DFT results

When Ta2O5 (Pmmm) is measured, the volume is 12.73 Å³/atom (diffraction). SevenNet-0 (machine-learned potential) gives Ta2O5 (Pbam) a cell volume per atom of 18.6 A^3/atom.
PBE predicts that Nb6SiAs (Pm-3, cubic) has a ΔEf of -0.37 eV/atom.
rSCAN gives cesium bismuth zirconium oxide (CsBiZr2O6) (P4/mmm, tetragonal) an electron effective mass of 0.39 m0.
Measurements on unstrained WS2 (P63/mmc) find a volume of 17.68 Å³/atom (diffraction). rVV10 gives 2H-WS2 (P63/mmc) (-1.5% biaxial strain in the (0001) plane) a cell volume per atom of 18.2 A^3/atom.